According to HSE, alpha′-Ga2S3 in Cc has a median optical transition energy E_med of 7.409 eV. At the HSE level, a Bi_{S} center (site 2 of 3) in SnGeS3 in P21/c (1 out of 24) (remark: doubtful) shows a calculated maximum gap around the Fermi energy of 0.969 eV. In the lab, undoped SnGeS3 (P21/c) shows a band gap of 2.23 eV. At the HISS level, zirconium tin sulfide (ZrSnS4) in C2/m (remark: doubtful: differences from other cells or methods may come from unequal k-meshes, smearings or other settings) shows an effective mass of electrons of 0.80 m₀. At the HSE level, a V_{Si}× center in barium silicide (BaSi) in Pnma (32-site supercell, μ_Si at the Si-rich limit) (remark: doubtful: it includes the strain energy of another functional's geometry) shows an energy of formation of 1.66 eV. At the HSE03 level, the (10-10) facet of Ca-Ni compound CaNi2 in P63/mmc (13.0 Å slab) shows a density of states N(E) averaged over approximately EF ± 0.2 eV of 0.639 states/eV per atom. At the LDA level, a neutral Cd vacancy (next to 4 S) in Cd5S4Se in I-4 (30-atom cell, from the pure elements) (remark: doubtful: it includes the strain energy of another functional's geometry) shows an energy of formation of 4.25 eV. According to GGA-PBEsol, Sn2Ge8Se5STe4 in Amm2 has a calculated VBM–CBM gap of 0.18 eV. At the GGA-PBEsol level, the (11-20) facet of potassium lithium rhodium fluoride (KLiRhF6) in P312 (7.8 Å slab) shows a maximum spin magnetic moment on a single atom of 0.625 Bohr magnetons. According to vdW-DF2, the (110) surface of Y3AgZn2 in P4/mmm (10.0 Å film) has a work function Φ of 3.75 eV. According to r²SCAN+D3(BJ), a Se_{Te}× center (next to 1 Hf and 2 Zr) in HfZrSe3Te in Pm (24-site supercell) has a mean outward NN displacement Δr around the defect of -0.042 Å and a largest displacement magnitude among host-lattice atoms of 0.071 Å. At the HSE level, the La-Au-Ag compound LaAu4Ag2 in I4/mmm shows a stiffness matrix element C33 of 168.1 GPa, a stiffness matrix element C44 of 18.86 GPa and a ν (Hill average) of 0.382. At the HISS level, the (10-10) facet of Mn-Sn compound MnSn in P6/mmm (16.9 Å slab) (remark: doubtful) shows a work function Φ of 4.30 eV. According to DD-r²SCANH, a V_{P}× center in Na2AgPO4 in I-42m (32-site supercell) has a calculated energy gap between occupied and unoccupied states of 2.990 eV, a total magnetic moment per cell of 1 Bohr magnetons and a maximum spin magnetic moment on a single atom of 0.573 Bohr magnetons. At the mBJ level, Ni2GeO4 in Fd-3m shows a maximum spin magnetic moment on a single atom of 1.781 Bohr magnetons. Experiment gives it an ordered moment of 2.2 μB (cubic, for Ni, 4.2 K). At the revTPSS level, Al4NPAs2 in Pmm2 shows a density of states N(E) averaged over approximately EF ± 0.4 eV of 0.046 states/eV per atom. At the r²SCAN level, L12 TiCo3 in Pm-3m (remark: doubtful) shows a calculated VBM–CBM gap of 0.00 eV.